Computed values

When trigonal Te [P3221] (+1.6% biaxial strain in the (0001) plane) is calculated with PET-MAD-S 1.6+D3(BJ) (machine-learned potential), the energy relative to the unstrained cell is 1.256 meV/atom and the mean in-plane stress, positive in tension is 0.348 GPa.

When LiBe$_2$SiGe [P4/nmm] is calculated with DFT (PBE), the volume is 14.3 Å³/atom.

When HgLiTe [Pnma] is calculated with DFT-LDA (remark: doubtful: it includes the strain energy of another functional's geometry), the formation energy is -0.45 eV/atom.

When litharge (lead monoxide) is calculated with r2SCAN+D3(BJ), the volume is 20.0 Å³/atom. Experiment gives PbO (P4/nmm) a volume of 19.63 Å³/atom (78 K, diffraction).

When Sr$_2$ZrSnO$_6$ [C2/m] ((001)-plane biaxial strain: +0.75%) is calculated with SevenNet-0 (machine-learned potential), the volume is 14.2 Å³/atom.

When NbVW$_2$ [P2/m] is calculated with DFT (PBE) (remark: without LO-TO splitting), the highest zone-center phonon is 275 cm-1.

We ran PET-OMat-S (machine-learned potential) on MnFe$_7$ [P2/m] and found that its lowest optical phonon at the zone centre (negative if imaginary) is 106.0 cm⁻¹.

When m-hafnium dioxide (+1.5% strain applied along the [010] axis) is calculated with PET-OMAD-S (machine-learned potential), the volume is 11.3 Å³/atom. In the lab, unstrained HfO2 (P21/c) shows a volume of 11.53 Å³/atom (diffraction).